DFT results

When chalcopyrite CuGaSe2 is calculated with PBEsol, the formation energy is -0.46 eV per atom. In the lab, it shows a formation enthalpy of -316.6 kJ/mol.

When Na3Sn2ClF6 (R-3c) is calculated with HSEsol, the calculated Eg is 4.13 eV. Measurements on it find an optical gap of 3.88 eV (UV-vis-NIR diffuse reflectance edge).

When AsSeI (P21/c) is calculated with PBEsol, the formation energy is -0.19 eV per atom.

We ran r²SCAN+D3 on CdI2-type TiCl2 and found that its calculated Eg is 0.73 eV.

When Ba2YInTe5 (Cmc21) is calculated with MS2, the atomic volume is 36.4 Å³ per atom. In the lab, Ba2YInTe5 (Cmc21) shows a volume of 35.49 Å³/atom (153 K, diffraction).

We ran r2SCAN on Na2WO4 (Fd-3m) and found that its a is 9.089 Å. In experiments on Na2WO4 (Fd-3m), a = 9.13 Å (298 K, time-of-flight neutron powder diffraction).

When Cr2GaC (P63/mmc) is calculated with HSEsol (remark: in its own antiferromagnetic order), the magnetic moment is 0.00 μ_B/atom.

We ran PBEsol on rhombohedral Sm and found that its atomic volume is 31.8 Å³ per atom. In the lab, it shows a volume of 33.12 Å³/atom (diffraction).